Formula; Space group; Case; Method; Remark; Result; experiment
Hg₂ZnTe₂S (100) surface; Cmc2₁; -; r²SCAN+rVV10; -; surface energy γ 0.25 J m⁻²; -
Bi₄MgO₉; P2/c; -; HSE; -; lattice thermal conductivity along the most conductive direction at 300 K from the Boltzmann transport equation with HSE06 1.42 W/mK; -
ordered Mg₀.₁₂₅Cd₀.₈₇₅Se; F-43m; -; r²SCAN+rVV10; -; ΔE_f -0.81 eV per atom; -
Nb₂NiAl₃; R-3m; -; r²SCAN+rVV10; -; net magnetic moment μ 0.00 Bohr magnetons per atom; -
Ba₃(BO₃)P (0001) surface; P6₃/mmc; -; r²SCAN; may be polar; surface energy γ 0.67 J m⁻²; -
BiSc₃S₆; P2₁/m; -; HSE; -; computed band gap E_g 2.42 eV; -
NiAs-type TiSb; -; -; r²SCAN+rVV10; the magnetic order is undecided; net magnetic moment μ 0.00 Bohr magnetons per atom; -
NaHgIn; Pnma; -; r²SCAN, with independent particles; -; "film k at 365 nm 3.04; Re(ñ) of the film at 365 nm 1.33"; -
LaAu₃Si₂; C2/m; -; Meep, on r²SCAN; -; "wire-grid polarizer extinction ratio at 365 nm 26.1 dB; wire-grid transmittance T at λ = 365 nm 65 %"; -
Mo5As4; I4/m; gap: HSE06, wavelength: 365, period: 100, width: 30, height: 150; an index that was given by hand; with an index that was given by hand; "wire-grid polarizer extinction ratio at 365 nm 35.9 dB; wire-grid transmittance T at λ = 365 nm 66 %; Re(ñ) of the film at 365 nm 2.80; film k at 365 nm 3.29"; -
InNbO4; P2/c; -; ensemble Monte Carlo (on r²SCAN's valleys corrected by HSE06); with couplings borrowed from higher states; "electron drift velocity reduction from E_peak to 2E_peak 9 %; maximum of the electron velocity–field curve 0.63 10⁷ cm/s; E-field to attain 90% of max. electron velocity 410 kV/cm; longitudinal electron mobility (∥ E, Monte Carlo) 32 cm² V⁻¹ s⁻¹; average electron energy at 300 kV/cm 0.065 eV; average electron transit velocity for the first 50 nm traveled in a 300 kV/cm field 0.50 10⁷ cm/s"; -
Ag₂HgSiSe₄ (101) surface; I-42m; -; r²SCAN+rVV10; perhaps lowered by a distortion; surface energy γ 0.38 J m⁻²; -
Sr₃Ag₄Ga₄; Immm; -; r²SCAN, with independent particles; -; "film k at 365 nm 2.41; Re(ñ) of the film at 365 nm 1.50"; -
AgHgCdAlS₄; I-4; -; r²SCAN+rVV10; -; "G 17 GPa; modulus of elasticity in tension 46 GPa"; -
ScMoB₄; P6/mmm; -; r²SCAN; -; ΔE_f -0.70 eV per atom; -
Hg2WO4; C2/c; (010) surface; r²SCAN+U; -; surface energy γ 0.23 J m⁻²; -
TaAs₆O₁₂; R-3; -; r²SCAN; -; ΔE_f -1.53 eV per atom; -
Ca₂V₂O₇; P-1; -; HSE; -; "computed smallest direct gap 4.71 eV; theoretical density 3.34 g/cm3; energy relative to the most stable decomposition products -38 meV per atom"; band gap 2.67 eV (powder, UV-visible absorption edge)
L12 YAl₃ (211) surface; Pm-3m; -; r²SCAN; -; surface energy γ 1.11 J m⁻²; -
Ta₂Pd₃Se₈; Pbam; -; AMSET without the carriers' screening of phonons (r²SCAN's bands fitted to HSE06's, with spin-orbit coupling); -; "μ_e (AMSET, 600 K) 59 cm² V⁻¹ s⁻¹; maximum n-type power factor at 600 K (AMSET) 35.6 μW/(cm K²); thermoelectric power from AMSET for 10¹⁹ electrons/cm³ at 600 K -441 μV/K; maximum figure of merit zT under electron doping at 600 K using an assumed lattice thermal conductivity 1.29; electron drift mobility along the second-best axis at T = 600 K from AMSET 75 cm² V⁻¹ s⁻¹; inverse electron lifetime due to polar phonons in the impurity-free crystal at 600 K 41.2 per ps"; -
AlB2-type TaB₂; -; -; r²SCAN, with independent particles; -; "film k at 365 nm 2.21; Re(ñ) of the film at 365 nm 1.37"; -
Cd₂PCl₂; P2₁/c; -; BSE on r²SCAN; -; "phosphorus K-edge XANES linear dichroic signal 0.29 Mb; BSE core-exciton binding energy of the first P K-edge peak 0.1 eV"; -
Ga2BiAs; I-42d; gap: HSE06; r²SCAN+rVV10, with independent particles; -; "absorber thickness for OD = 3 at λ = 193 nm 47 nm; Re(ñ) of the film at 193 nm 0.99; film k at 193 nm 2.38"; -
Sr₃Ga₂P₄; C2/c; -; HSE; -; computed band gap E_g 1.78 eV; -